With DFT-r2SCAN, we obtain for trirutile MgTa2O6 (ε_biax = +3% in the (001) plane, all other strains zero) a lowest optical phonon at the zone centre (negative if imaginary) of -41.10 cm⁻¹, a mean electronic relative permittivity of 4.659, a long-wavelength refractive index (mean over directions) of 2.158 and a birefringence (extraordinary less ordinary index) of 0.086. In the lab, unstrained MgTa2O6 (P42/mnm) shows a refractive index of 2.18 (along c, direct focusing in a polarizing microscope).